ordered PbS$_{0.2}$Se$_{0.8}$ (C2/m), Sb at the Pb position (site 1 of 3), 1 of 15 replaced | DFT (PBEsol) | substitutional energy: 1.2 eV
CoMnCTe (Pmn2$_1$), (100) surface, d$_{slab}$ = 7.4 Å | DFT (PBEsol) | DOS near E$_F$ (about ±0.2 eV): 0.774 states/eV per atom | spin polarization near the Fermi level: -17.75 % | largest atomic spin magnetic moment: 2.479 μB
GST124 (GeSb$_2$Te$_4$) (R3m), two-dimensional crystal, layer count 1 | DFT (LDA) (remark: doubtful) | valence band maximum below the vacuum level: 4.8 eV
hafnium tin oxide (HfSnO$_4$) (I4$_1$/amd) | DFT (r2SCAN) | atomic volume: 13 Å^3/atom
HfZrGe$_2$O$_8$ (I-4) | DFT (PBE) | G$_{Hill}$: 86.88 GPa | Young's modulus (Voigt–Reuss–Hill average): 228.6 GPa | C$_{11}$: 388.8 GPa | C$_{12}$: 162.1 GPa | C$_{13}$: 125.0 GPa | C$_{33}$: 286.5 GPa
ruthenium vanadium oxide (RuVO$_3$) (R3c) | DFT (LDA) (remark: doubtful: it includes the strain energy of another functional's geometry) | formation enthalpy: -1.9 eV/atom
yttrium scandium aluminum nitride (YScAl$_2$N$_4$) (R-3m) | DFT (PBE) | computed smallest direct gap: 1.566 eV
rock-salt magnesium selenide (Fm-3m), (001) surface, d$_{slab}$ = 16.3 Å | DFT (r2SCAN) | EA: 3.0 eV
intermetallic Fe$_2$CoNi (P4/mmm) | MACE-MPA-0 (machine-learned potential) | G$_{Hill}$: 59.95 GPa | Young's modulus (Voigt–Reuss–Hill average): 162.0 GPa | C$_{11}$: 208.2 GPa | C$_{12}$: 182.8 GPa | C$_{13}$: 162.3 GPa | C$_{33}$: 205.1 GPa
RuIr (P-3m1), (10-10) surface, 4.7 Å film | MACE-MPA-0 (machine-learned potential) | γ$_{surf}$: 2.7 J/m2
SnPbSTe (R3m) | DFT (PBE) | computed widest gap in the density of states around E$_F$: 0.471 eV | computed energy gap between occupied and unoccupied states: 0.471 eV
SnGe$_7$SSe$_7$ (Pm), neutral native Ge interstitial, pure-element reservoirs, 32-atom supercell | r²SCAN+rVV10 | energy of formation: 1.8 eV
hexagonal tantalum disilicide, (0001) surface, d$_{slab}$ = 13.1 Å | DFT (PBEsol) | γ$_{surf}$: 2.6 J/m2
w-boron nitride (P6$_3$mc), (10-10) surface, d$_{slab}$ = 4.4 Å | DFT (PBEsol) | γ$_{surf}$: 0.3 J/m2
tungsten molybdenum silicide (W$_2$MoSi$_6$) (C222), (001) surface, d$_{slab}$ = 6.6 Å | SevenNet-l3i5 (machine-learned potential) | γ$_{surf}$: 1.4 J/m2
face-centered cubic rhodium | DFT (PBE) | atomic volume: 14 Å^3/atom [lab value: volume 13.75 Å³/atom (diffraction)]
potassium tetrachloropalladate(II) (K$_2$PdCl$_4$) (P4/mmm), Sr at the K position, +0.75% biaxial strain in the (001) plane, 1/8 doping | hybrid DFT (HSE06) (remark: doubtful) | computed widest gap in the density of states around E$_F$: 2.156 eV | net spin magnetic moment per cell: 1 μB [lab value: undoped K2PdCl4 (P4/mmm): optical gap 1.83 eV (single crystal, 8 K, optical absorption)]
intermetallic Ag$_{11}$CuSn$_4$ (Fmm2) | DFT (PBE) | DOS near E$_F$ (about ±0.4 eV): 0.286 states/eV per atom
Ba$_6$Sr$_6$Pb$_4$SO$_3$ (Fmm2) | DFT (PBE) | formation enthalpy: -1.3 eV/atom
LaCN2Cl (P21/m), (010) surface, 4.0 Å film | DFT (PBEsol) | valence band maximum below the vacuum level: 6.5 eV
Pb$_3$S$_2$Se (Imm2), (100) surface, d$_{slab}$ = 4.3 Å | DFT (PBE) | average distance from each atom to its closest neighbor: 2.786 Å | film thickness measured between the outermost atomic centers: 2.326 Å | shortest interatomic distance: 2.752 Å
indium scandium oxide (InSc$_3$O$_6$) (R3), Pb at the In position, 1 of 4 replaced | DFT (r2SCAN) | computed widest gap in the density of states around E$_F$: 2.193 eV | computed energy gap between occupied and unoccupied states: 0.428 eV
CoNiGeSi (P2$_1$), (001) surface, d$_{slab}$ = 4.5 Å | DFT (PBE) (remark: doubtful: it includes the strain energy of another functional's geometry) | γ$_{surf}$: 0.9 J/m2
In$_4$Sb$_2$AsP (P-42m) | DFT (PBE) | atomic volume: 32 Å^3/atom
GeCSi$_6$ (R3), As at the Ge position, 1 of 4 replaced | DFT (LDA) (remark: doubtful: it includes the strain energy of another functional's geometry) | substitutional energy: 0.4 eV
copper indium aluminum oxide (Cu$_3$In$_2$AlO$_6$) (C2/m), (100) surface, d$_{slab}$ = 7.1 Å | DFT (PBE) | valence band maximum below the vacuum level: 5.6 eV
tantalum carbide (TaC), (11-20)-oriented film, ca. 11 Å thick, outermost carbon exchanged for phosphorus | DFT (PBEsol) | computed E$_{gap}$: 0.0 eV
magnesium osmium hydride (Mg$_2$OsH$_6$) (Fm-3m), (111) surface, d$_{slab}$ = 3.8 Å | SCAN | valence band maximum below the vacuum level: 5.4 eV
Ti$_5$CN$_4$ (C2/m), neutral vacant Ti site (next to 6 N), 30-atom simulation cell | DFT (LDA) | DOS near E$_F$ (about ±0.4 eV): 0.310 states/eV per atom
intermetallic TaMo, (010)-oriented film, around 14 Å thick, {110} surface in the parent cubic setting, substitutional Nb on the outermost Ta sites | DFT (PBE) | work function φ: 4.6 eV
Ag$_2$Co$_2$AlGaO$_6$ (Pmm2) | DFT (r2SCAN) (remark: not the ground state) | DOS near E$_F$ (about ±0.4 eV): 0.062 states/eV per atom | spin polarization near the Fermi level: -63.07 % | largest atomic spin magnetic moment: 2.467 μB
α-Si3N4 (P31c), neutral Si interstitial, 28-atom cell, N-rich | DFT (PBE) | energy of formation: 8.4 eV